NaFeO₂ (sodium ferrite) [P3₁21]; PBE; maximum on-site magnetic moment 3.16 Bohr magnetons; volume magnetization μ_0M 0.00 T; ferromagnetic stabilization energy relative to the lowest competing magnetic order -681 meV per magnetic atom; vs observed: NaFeO2 (R-3m): saturation moment per atom 1.25 μB (in a saturating field, pulsed-field magnetization to 25 T); NaFeO2 (β, Pna21): ordered moment 4.2 μB (for Fe, 290 K)
ScTlSe₂ [R3̄m]; HSE06; theoretical band gap 1.06 eV
LaIr2PtIn4 [P4/mmm]; r2SCAN; theoretical band gap 0.00 eV
Ti₂PbO₆ [P3̄1m]; r2SCANh; theoretical band gap 2.35 eV
CdHg₂Tl₂Te₄ [C2/c]; r2SCAN+rVV10; magnetic moment 0.00 Bohr magnetons per atom
CdLaLiAs₂ [P3̄m1]; r2SCAN; density 5.62 g/cm³; energy above the convex hull of competing phases 10 meV/atom; crystal binding energy relative to isolated atoms 3.55 eV per atom
RuGaO₄ [Cmmm]; r2SCAN; maximum on-site magnetic moment 1.51 Bohr magnetons; volume magnetization μ_0M 0.00 T; abs((N_↑ − N_↓)/(N_↑ + N_↓)) at E_F 0.0 %; ferromagnetic stabilization energy relative to the lowest competing magnetic order -31 meV per magnetic atom
Mo₂KRbF₆ [I4/mmm]; r2SCAN+U; density 3.89 g/cm³; energy above the convex hull of competing phases 298 meV/atom
Li₂PtO₃ (lithium platinate) [C2/m]; r2SCANh; magnetic moment 0.00 Bohr magnetons per atom
AlNaTe₂ [I4̄2d]; HSE06; theoretical minimum direct band gap 3.13 eV; theoretical E_gap with SO coupling 2.93 eV; density 3.72 g/cm³; energy above the convex hull of competing phases -10 meV/atom
TiNBr (titanium nitride bromide) [Pmmn]; PBE; volume 21.1 Å³ per atom; vs observed: volume 18.26 Å³/atom (diffraction)
LuTlF₄ [R3̄m]; PBE; magnetic moment 0.00 Bohr magnetons per atom
PaCsO₃ [Pm3̄m]; PBE; magnetic moment 0.00 Bohr magnetons per atom
AlInSiS₄ [P4̄2c]; r2SCAN; formation enthalpy -0.91 eV per atom
SrMgTiO4 [Cmc21]; r2SCAN; density 4.63 g/cm³; energy above the convex hull of competing phases 163 meV/atom; crystal binding energy relative to isolated atoms 5.95 eV per atom
Cs₂MnO₄ (cesium manganate(VI)) [P1̄]; r2SCAN+U; density 4.26 g/cm³; energy above the convex hull of competing phases 30 meV/atom
RhMnF₆ [P1̄]; r2SCAN+U; volume 12.0 Å³ per atom
BaP2N4 [I-4m2]; DD-r2SCANH with spin-orbit coupling; theoretical band gap 4.75 eV
SnZnTl₂Se₄ [I4̄]; HSEsol; volume 28.8 Å³ per atom
Ca₃SbCl₃ [Pm3̄m]; HSE06; theoretical minimum direct band gap 2.68 eV
MoSi₂N₄ [P6̄m2]; HSE06; theoretical band gap 2.26 eV; vs observed: MoSi2N4 (P-6m2): band gap 1.94 eV (film, 2D layer grown by CVD)
Y2IrCd [Fm-3m]; PBE; density 8.83 g/cm³; energy above the convex hull of competing phases 70 meV/atom; crystal binding energy relative to isolated atoms 4.66 eV per atom; density of states at the Fermi level 0.59 per eV per atom
V₂As [I4/mmm]; r2SCAN; formation enthalpy -0.55 eV per atom
cubic potassium hexabromostannate(IV); r2SCAN+rVV10; theoretical band gap 1.49 eV